Hf2TaP3 (Immm, No. 71), at 3 GPa; DFT-PBEsol; near-Fermi-level density of states (DOS, window half-width ≈ 0.2 eV): 0.490 states/eV per atom
SnPt6Ta (P4/mmm, No. 123), on the lattice of TaPt6Ga; DFT-r2SCAN; near-Fermi-level density of states (DOS, window half-width ≈ 0.2 eV): 0.464 states/eV per atom; G_VRH: 97.01 GPa; Hill Young's modulus E_H: 262.9 GPa; elastic modulus C11: 423.2 GPa; elastic modulus C12: 237.9 GPa; elastic modulus C13: 249.4 GPa
ordered Sn0.6Ge0.1Si0.3 (R3m, No. 160), +1.5% biaxial strain in the (0001) plane; DFT-PBEsol (remark: doubtful: the k-mesh, or the interpolation on it, may be too coarse); near-Fermi-level density of states (DOS, window half-width ≈ 0.2 eV): 0.113 states/eV per atom
Al5Ti4Pt (P4/m, No. 83); DFT-HSE06; near-Fermi-level density of states (DOS, window half-width ≈ 0.2 eV): 0.355 states/eV per atom
Ag2Ni3Co5 (Amm2, No. 38); DFT-r2SCAN; near-Fermi-level density of states (DOS, window half-width ≈ 0.2 eV): 0.936 states/eV per atom; spin polarisation in the vicinity of the Fermi level: -71.67 %; maximum site-projected spin moment: 1.963 Bohr magnetons
Ag2YSi2 (I4/mmm, No. 139); DFT (LDA); near-Fermi-level density of states (DOS, window half-width ≈ 0.2 eV): 0.215 states/eV per atom
In4LuLa3 (P4/mmm, No. 123); DFT-r2SCAN; near-Fermi-level density of states (DOS, window half-width ≈ 0.2 eV): 0.517 states/eV per atom
SnNiAu2 (R3m, No. 160), +1.8% shear strain between [1-100] and [0001]; DFT-HSE06; near-Fermi-level density of states (DOS, window half-width ≈ 0.2 eV): 0.379 states/eV per atom; average Fermi velocity: 8.656 10⁵ m/s; strain-induced change in total energy: 0.135 meV/atom; shear stress: 0.175 GPa
HfScN (P-6m2, No. 187), at 7.5 GPa; DFT-PBEsol; near-Fermi-level density of states (DOS, window half-width ≈ 0.2 eV): 0.356 states/eV per atom
TiGe3 (Cmcm, No. 63); GAM; near-Fermi-level density of states (DOS, window half-width ≈ 0.2 eV): 0.470 states/eV per atom
Sn2AuMg (Cmcm, No. 63); DFT-PBEsol; near-Fermi-level density of states (DOS, window half-width ≈ 0.2 eV): 0.413 states/eV per atom
rhombohedral Bi (R-3m); AM05 (remark: doubtful: the k-mesh, or the interpolation on it, may be too coarse); near-Fermi-level density of states (DOS, window half-width ≈ 0.2 eV): 0.116 states/eV per atom
In3PSb2 (Cm, No. 8), on the lattice of In3AsSb2; DFT-HSE06; near-Fermi-level density of states (DOS, window half-width ≈ 0.2 eV): 0.352 states/eV per atom
Co2FeAl (Fm-3m); TM; near-Fermi-level density of states (DOS, window half-width ≈ 0.2 eV): 0.212 states/eV per atom; average Fermi velocity: 7.392 10⁵ m/s; spin polarisation in the vicinity of the Fermi level: 93.59 %; maximum site-projected spin moment: 2.738 Bohr magnetons; vs expt.: CoFe0.5Al0.5 (Pm-3m): ordered moment = 2.68 μB (film, 10 nm, for Fe, 300 K, XMCD sum rules)
Au2Ni7 (P-62m, No. 189); WC; near-Fermi-level density of states (DOS, window half-width ≈ 0.2 eV): 1.888 states/eV per atom; spin polarisation in the vicinity of the Fermi level: -79.99 %; maximum site-projected spin moment: 0.774 Bohr magnetons
NbSiC2 (Pmc21, No. 26); DFT-PBEsol; near-Fermi-level density of states (DOS, window half-width ≈ 0.2 eV): 0.423 states/eV per atom